HSE06@PBE run on CdZnSe2 (space group R3m) finished: computed smallest direct gap = 1.581 eV; vs experiment: CdZnSe2 (alloy, F-43m): band gap = 2.1 eV (experimental value quoted from Adachi's 2009 compilation)
GGA-PBEsol run on NbTa (space group Pm-3m) finished: density = 12.91 g/cm³, mean distance to the nearest neighbour = 2.839 Å, lattice constant a = 3.278 Å, mean distance from the Ta site to its 8 nearest neighbours = 2.839 Å